DFT results

In the lab, AgTeO5N (Pbcn) shows a volume of 13.16 Å³/atom (diffraction). We ran r2SCAN+rVV10 on orthorhombic AgTeO5N (No. 60) and found that its volume is 12.7 A^3/atom.

We ran r²SCAN on tetragonal Ni2BaTe2 (No. 139) and found that its volume is 23.8 A^3/atom.